DFT results

[HISS] Zn2HgSeTe2 (Imm2, No. 44), [010] axis strained uniaxially by -0.5%: computed smallest direct gap = 1.465 eV, energy relative to the unstrained structure = 0.147 meV atom⁻¹, axial stress under uniaxial loading (tensile positive) = -0.331 GPa
[HSE] rhombohedral NbKO3, +1% equibiaxial strain in (11-20): computed smallest direct gap = 4.712 eV
[HSEsol] SnCdSiO5 (C2/c, No. 15), [001] axis strained uniaxially by -0.8%: computed smallest direct gap = 4.136 eV
[HSE06+D3(BJ)] CdCaAsCl (R-3m, No. 166): computed smallest direct gap = 1.954 eV, directionally averaged hole effective mass (harmonic mean) = 0.338 m₀
[TASK] Ga5P4Sb (I-4m2, No. 119): computed smallest direct gap = 1.501 eV
[HSE] HfK2H6 (P-62m, No. 189): computed smallest direct gap = 5.256 eV
[TASK] LaCsTeSe (R3m, No. 160): computed smallest direct gap = 3.465 eV
[HSE] InGa2AlSb4 (P-42m): computed smallest direct gap = 0.818 eV
[LDA] defect zinc-blende Si3P4 (remark: doubtful: the gap is so narrow that the bands may be crossed or inverted): computed smallest direct gap = 0.343 eV
[HSE] Sr6S5 (C2/m, No. 12), fixed Ca6S5 cell: computed smallest direct gap = 0.428 eV
[SCAN0] Ag2KCl3 (Immm, No. 71): computed smallest direct gap = 4.688 eV
[AK13] γ-WO3, [100] axis strained uniaxially by -3%: computed smallest direct gap = 2.474 eV; vs expt.: unstrained WO3 (P21/c): smallest direct gap = 3.5 eV (direct optical gap, photoelectrochemical)
[BLYP] HgMg4STe4 (R3m, No. 160): computed smallest direct gap = 0.743 eV
[DD-PBE0] Zn3MgO4 (Pmm2, No. 25): computed smallest direct gap = 3.701 eV; vs expt.: Mg0.25Zn0.75O (alloy, wurtzite, P63mc): band gap = 3.8 eV (film, 300 K, optical absorption)
[HISS] InNaSe2 (P-3m1, No. 164), -3% equibiaxial strain in (0001): computed smallest direct gap = 2.568 eV
[r²SCAN] AlCuTe2 (I-42d, No. 122), 1 GPa: computed smallest direct gap = 1.703 eV; vs expt.: AlCuTe2 (I-42d) at ambient pressure: band gap = 2.06 eV (approximate)